Calculated properties

InGa3N3As [P3m1] by PBEsol → cell volume per atom 14.9 Å^3/atom
HfNbS8Sn2 [Cm] by PBE+D3(BJ) → smallest first-neighbour distance of hafnium 2.528 angstrom, first-shell Hf bond distance (max.) 2.583 angstrom
Cd2SSe [P-4m2] by r²SCAN → cell volume per atom 27.0 Å^3/atom
ordered W0.5Mo0.5N [P3m1], +1.2% uniaxial strain along [11-20] by PBEsol → lattice parameter along the a axis 2.836 angstrom, c lattice constant 11.38 angstrom, mass density 12.79 g/cm3, average nearest-neighbor distance 2.145 angstrom, smallest first-neighbour distance of tungsten 2.121 angstrom, first-shell W bond distance (max.) 2.234 angstrom
AlInO5Zn2 [P6_3/mmc], +2% biaxial strain in the (0001) plane by r2SCAN+rVV10 → cell volume per atom 11.5 Å^3/atom
Co6FeMn [P4/mmm] by PET-OMat-S (machine-learned potential) → minimum optical phonon frequency ω_min at the Γ point (imaginary modes negative) 148.8 cm⁻¹
ordered In0.5Ga0.5N [R3m] by PBE (remark: doubtful: the gap is so narrow that the bands may be crossed or inverted) → calculated direct band gap 0.092 eV; vs experiment: In0.5Ga0.5N (alloy, wurtzite, P63mc): band gap 1.75 eV (film, 295 K, optical absorption)
AuGaSe2 [P3m1], at 1 GPa by PET-OMat-S (machine-learned potential) → cell volume per atom 25.9 Å^3/atom
hcp iridium [P6_3/mmc], at 20 GPa by WC → DOS near EF (about ±0.2 eV) 1.081 states/eV per atom
rock-salt lanthanum monoselenide by PBE → DOS near EF (about ±0.2 eV) 0.631 states/eV per atom, average Fermi velocity 6.556 10⁵ m/s
Al2HfO6Sr [R32] by PBEsol → cell volume per atom 10.1 Å^3/atom
LaSb3W [Pbcm] by LDA → DOS near EF (about ±0.4 eV) 0.542 states/eV per atom
RuW [P4/mmm] by PBEsol → mass density 16.27 g/cm3, average nearest-neighbor distance 2.728 angstrom
TiNiSi4 [Amm2] by PBE → calculated Eg 0.00 eV
AsGeKO [R3m] by LDA → calculated Eg 0.44 eV
AuInS2, sheet by PBE (remark: doubtful) → DOS near EF (about ±0.2 eV) 0.128 states/eV per atom